First-principles data

We ran r2SCAN+rVV10 on Ga3Se4 (P-43m) and found that its cell volume per atom is 25.3 A^3/atom. We ran r2SCAN meta-GGA on SrAu3Al4 (P4/mmm) and found that its cell volume per atom is 20.1 A^3/atom. When MgCo2O4 (Fd-3m) is calculated with r2SCAN meta-GGA, the cell volume per atom is 9.4 A^3/atom. We ran r2SCAN meta-GGA on Al3BC3 (P63/mmc) and found that its cell volume per atom is 11.4 A^3/atom. When intermetallic Ca3Ag4Ga4 (Immm) (non-spin-polarized) is calculated with r2SCAN meta-GGA, the cell volume per atom is 21.2 A^3/atom. We ran r2SCAN meta-GGA on tantalum sulfide (Ta2S) (Pbcm) and found that its cell volume per atom is 17.6 A^3/atom. In the lab, it shows a volume of 17.35 Å³/atom (diffraction). We ran r2SCAN meta-GGA on pyroxene-type BiGaO3 and found that its cell volume per atom is 13.9 A^3/atom. We ran r2SCAN+rVV10 on LiLa3Se4 (Pm-3m) and found that its cell volume per atom is 27.3 A^3/atom.